PET-OMat-S (machine-learned potential) gives PdFe₃Ir₃ in Cmcm (at 3 GPa) a volume of 13 Å³ per atom.
DFT (r2SCAN) predicts that TiYGe in I4/mmm has a volume of 21 Å³ per atom. In experiments on it, the volume is 20.85 Å³/atom (diffraction).
PET-OMat-S (machine-learned potential) gives V₂RbCsN₄ in F4̄3m a volume of 18 Å³ per atom.
DFT-PBEsol predicts that NiPt₂Rh₃Fe₂ in Amm2 has a volume of 13 Å³ per atom.
PET-MAD-S 1.6 (machine-learned potential) gives GaZn₂Rh in P2₁/m ((001) biaxial strain, ε = +0.5%) a volume of 14 Å³ per atom.
PET-OMat-S (machine-learned potential) gives InFeSc₂ in P4/mmm a volume of 19 Å³ per atom.
SG4 gives SnIn₂N in P6₃/mmc a volume of 20 Å³ per atom.
DFT-PBEsol predicts that Ni₃V₂ in I4/mmm has a volume of 11 Å³ per atom.
SOGGA predicts that In₄AuAgZr₂ in Amm2 has a volume of 20 Å³ per atom.
PET-MAD-S 1.6 (machine-learned potential) predicts that Sn₃TiS₄Te₄ in C2 ((100) biaxial strain, ε = +1.5%) has a volume of 28 Å³ per atom.
r²SCAN+D3(BJ) gives SeBr3 in Cm a volume of 31 Å³ per atom.
hybrid DFT (HSE06) predicts that orthorhombic Al₆Mn has a volume of 15 Å³ per atom.
DFT (LDA) gives Ga₂CoHf₆ in P6̄2m (at 12 GPa) a volume of 17 Å³ per atom.
DFT (r2SCAN) gives MoWIr4Al2 in P4/mmm a volume of 14 Å³ per atom.
DFT (LDA) predicts that GaInPAs in Cm (+2% axial strain in the [001] direction) has a volume of 24 Å³ per atom.
DFT-PBEsol predicts that WLaN₃ in C2/m has a volume of 16 Å³ per atom.
hybrid DFT (HSE06) gives Co₁₀Mg₂As₃P in C2 (remark: doubtful: it relaxed to a cell whose proportions differ from the given one's by over 8%) a volume of 15 Å³ per atom.
DFT-PBEsol predicts that MoNb₂O₈ in Cmm2 (at 7.5 GPa) has a volume of 13 Å³ per atom.
hybrid DFT (HSE06) predicts that Sc₆Mg₂O in Fm3̄m ((110) biaxial strain, ε = -1.5%) has a volume of 20 Å³ per atom.
PET-OMat-S+D3(BJ) (machine-learned potential) gives GaScY₂N₄ in C2/m a volume of 12 Å³ per atom.
DFT (r2SCAN) gives ThMn2Si2 in I4/mmm (spins 120° spiral) (remark: doubtful) a volume of 17 Å³ per atom. In the lab, ThMn2Si2 (I4/mmm) shows a volume of 16.97 Å³/atom (diffraction).
rev-vdW-DF2 predicts that Zr₂Hf₂S₇Se in P3m1 (-1% axial strain in the [0001] direction) has a volume of 22 Å³ per atom.
hybrid DFT (HSE06) gives Al2PAs in R3m a volume of 22 Å³ per atom.
DFT (r2SCAN) predicts that zinc-blende GaN in F-43m (-1.6% uniaxial strain along [110]) has a volume of 11 Å³ per atom. In the lab, unstrained GaN (P63mc) shows a volume of 11.52 Å³/atom (diffraction).